With GFN1-xTB (tight binding), we obtain for WMo2ReS8 (Pmm2) (+1% uniaxial strain along [100]) (remark: doubtful: it relaxed to a cell whose proportions differ from the given one's by over 8%) an electronic DOS in a window of about ±0.4 eV centered on the Fermi energy of 0.212 states/eV per atom, a strain energy of 0.591 meV/atom and a tension-positive uniaxial stress of 1.132 GPa.
With DFT-PBE, we obtain for Ba2SrTi3O9 (Amm2) (remark: doubtful: it includes the strain energy of another functional's geometry) an enthalpy of formation of -3.08 eV per atom.
With DFT-PBE, we obtain for L10 iron palladium (treated as non-magnetic) a cell volume per atom of 12.9 A^3/atom.
Calculations on BaBiO2Br (I4mm) (-1% uniaxial strain along [110]) with PBEsol+D3(BJ) yield a cell volume per atom of 21.2 A^3/atom.
Calculations on monoclinic BGa2InN4 (Cm, #8) with SevenNet-0 (machine-learned potential) yield an enthalpy of formation of -0.24 eV per atom.
Calculations on tetragonal HfO6SrTi2 (P4/mmm, #123) with DFT-PBE yield an electronic DOS in a window of about ±0.2 eV centered on the Fermi energy of 0.450 states/eV per atom.
With r2SCAN+rVV10, we obtain for Sn2GeSe3 (P-3m1) (+1.5% biaxial strain in the (10-10) plane) a theoretical band gap of 0.00 eV.
With revPBE+D3(BJ), we obtain for chalcopyrite zinc germanium phosphide a reciprocal of the direction-averaged inverse hole effective mass of 0.200 m0, an arithmetic mean of the Voigt and Reuss shear moduli of 52.98 GPa, an aggregate Young's modulus Y (VRH) of 132.2 GPa, a C11 of 136.9 GPa and a C12 of 61.91 GPa. Experiment gives it a hole mass of 0.5 m_e (260 to 430 K, transport).
With DFT-PBEsol, we obtain for tetragonal GeO4Si (I-4, #82) (remark: without LO-TO splitting) a highest Γ-point phonon frequency of 992 1/cm.
Calculations on Mo3Ru6Ni (P3m1) (+1% uniaxial strain along [1-100]) with PET-OMat-S (machine-learned potential) yield a cell volume per atom of 14.2 A^3/atom.
Calculations on rhombohedral SSe3Sn2 (R-3m, #166) with MACE-MPA-0 (machine-learned potential) (remark: without LO-TO splitting) yield a highest Γ-point phonon frequency of 260 1/cm.
With DFT-PBE, we obtain for trigonal AlC6Ta5 (P-3m1, #164) (remark: doubtful: it includes the strain energy of another functional's geometry) an enthalpy of formation of -0.50 eV per atom.
Calculations on fergusonite YNbO4 (C2/c) (-2.4% uniaxial strain along [100]) with MACE-MPA-0+D3(BJ) (machine-learned potential) yield a cell volume per atom of 12.5 A^3/atom. When unstrained YNbO4 (C2/c) is measured, the volume is 12.22 Å³/atom (diffraction).
With DFT-PBE, we obtain for orthorhombic Co8Mo2NiTa (Pmm2, #25) an electronic DOS in a window of about ±0.4 eV centered on the Fermi energy of 0.858 states/eV per atom, a spin polarization P close to the Fermi level of -12.22 % and a highest spin magnetic moment among all atomic sites of 0.415 μ_B.
Calculations on tetragonal AlInN4Sc2 (I4/mmm, #139) with DFT-PBEsol yield a bulk elastic modulus of 209 GPa.
Calculations on cubic Eu3In4Ni4 (I-43m, #217) with DFT-PBEsol yield a cell volume per atom of 21.0 A^3/atom.